Computed values

We ran r²SCANh on cubic PbTiO₃ (space group Pm-3m) and found that its calculated bandgap is 2.6 eV.

When Rb4TiPtBr12 (space group P-3m1) (-1.6% biaxial strain in the (0001) plane) is calculated with DFT-PBEsol (remark: doubtful), the harmonic mean of the directional hole effective masses is 1.154 mₑ.

We ran MACE-MPA-0 (machine-learned potential) on Sc₄Y₂O₉ (space group R3) and found that its E_form is -3.6 eV/atom.

When CrPd3 (space group R-3m) (on the lattice of CrNi3) is calculated with DFT-PBE, the electronic DOS in a window of about ±0.2 eV centered on the Fermi energy is 0.893 states/eV per atom and the average Fermi velocity is 4.339 10⁵ m/s.

When ordered Sn₀.₂₅Si₀.₇₅ (space group R3m) is calculated with PET-OMat-S (machine-learned potential), the volume per atom is 24 Å3/atom.

When MoMn₃O₈ (space group P2/m) ((001) biaxial strain, ε = -1%) is calculated with DFT-PBE, the electronic DOS in a window of about ±0.4 eV centered on the Fermi energy is 0.355 states/eV per atom, the spin polarisation of the electronic states near the Fermi level is -7.29 %, the maximum spin magnetic moment on a single atom is 2.288 μ_B, the strain energy Es is 2.122 meV atom⁻¹ and the average in-plane normal stress (+ tensile, − compressive) is -3.031 GPa.

When BiRuSc₂O₆ (space group R3) (keeping the BiRuFe₂O₆ lattice) is calculated with DFT-PBE, the total magnetic moment per atom is 0.1 μB per atom.

When a sheet of HfTiAs₂Br₂ (+1% in-plane biaxial strain) is calculated with LAK (remark: doubtful), the IP is 5.5 eV.

We ran DFT-PBE on TiPdZn₂ (space group P4/mmm) ((100) biaxial strain, ε = +0.8%) and found that its electronic DOS in a window of about ±0.2 eV centered on the Fermi energy is 0.804 states/eV per atom and its average Fermi velocity is 3.503 10⁵ m/s.

We ran DFT-PBE on SnSi₂Ge₃ (space group P3m1) and found that its a is 4.097 Å, its unit-cell edge length c is 10.07 Å, its ρ is 4.453 g/cm^3 and its average distance from each atom to its closest neighbor is 2.458 Å.

When Ti₂TaNbRu₄ (space group P4/mmm) ((001) biaxial strain, ε = +2.4%) is calculated with DFT-PBE, the volume per atom is 16 Å3/atom.

When Zn₅S₂Se₂Te (space group R3m) is calculated with DFT-PBE, the volume per atom is 23 Å3/atom.

When ordered W₀.₅Mo₀.₅S₂ (space group P-6m2) is calculated with DFT (LDA) (remark: without LO-TO splitting), the highest optical phonon frequency at Γ is 473 cm⁻¹.

We ran SCAN on PtInPb (space group Imma) and found that its electronic DOS in a window of about ±0.2 eV centered on the Fermi energy is 0.250 states/eV per atom.

When Sc₂AlN₃ (space group Immm) is calculated with DFT-PBEsol, the calculated bandgap is 0.4 eV.

We ran DFT-PBEsol on TiWSi₄ (space group Amm2) (-1.2% axial strain in the [001] direction) and found that its volume per atom is 14 Å3/atom.

We ran rev-vdW-DF2 on ordered Sn₀.₇₅Ge₀.₂₅O (space group C2/m) (at 3 gigapascals) and found that its a is 23.11 Å, its lattice parameter b is 4.486 Å, its unit-cell edge length c is 5.042 Å, its ρ is 6.407 g/cm^3, its average distance from each atom to its closest neighbor is 2.074 Å and its shortest Ge–X distance (X in the first shell) is 1.914 Å.

When Ni2HfTiO6 (space group R3) (-0.8% biaxial strain in the (0001) plane) is calculated with DFT-PBEsol, the calculated bandgap is 0.8 eV.

When a sheet of BiSbTe₃ (+0.5% in-plane biaxial strain) is calculated with HSE06@PBE (remark: doubtful), the IP is 5.3 eV.

When MgH4ZnO4 (space group P2/m) is calculated with PBE+D4 (remark: doubtful), the harmonic mean of the directional hole effective masses is 1.348 mₑ.

When cubic spinel Ge₃N₄ is calculated with WC, the volume per atom is 10 Å3/atom.

We ran DFT-r2SCAN on Sr₂NiTeO₆ (space group I4/m) and found that its maximum spin magnetic moment on a single atom is 1.680 μ_B.

When Sr₂AlNbO₆ (space group P4/mmm) is calculated with DFT-PBE, the E_form is -2.9 eV/atom.

We ran SevenNet-0 (machine-learned potential) on MnPtPdNi (space group Pmmm) (applied [001]–[100] shear of +1.8%) and found that its strain energy Es is 0.984 meV atom⁻¹ and its shear stress τ is 1.278 GPa.

When K₂Co₆O₇ (space group Pnnm) is calculated with PBE+U, the maximum spin magnetic moment on a single atom is 2.630 μ_B.

When TaVSe₅ (space group Cmmm) is calculated with PET-MAD-S 1.6 (machine-learned potential), the min. optical phonon freq. at Γ (imag. as negative) is -128.4 cm⁻¹.

We ran DFT-PBE on a sheet of ordered W₀.₇₅Mo₀.₂₅S₂ (uniaxial strain of +2% in the sheet plane, transverse to the shortest primitive vector) and found that its IP is 5.6 eV.

We ran DFT-PBEsol on Na₃AlCSe (space group Ima2) (under biaxial strain of +2% in the (001) plane, other dimensions fixed) and found that its me* is 0.16 mₑ.

When ScSbSe₂Te (space group R3m) is calculated with DFT (LDA), the E_form is -0.9 eV/atom.

We ran DFT-PBE on KBiSn₂O₆ (space group C2/m) and found that its me* is 0.38 mₑ.

We ran DFT-PBE on wurtzite LiF (space group P6₃mc) and found that its static k value is 5. In experiments on LiF (Fm-3m), the static permittivity is 9.01 (tabulated).

We ran SevenNet-l3i5 (machine-learned potential) on Li₄In₂PbSn (space group R-3m) and found that its single-crystal elastic constant C44 is 7.74 GPa.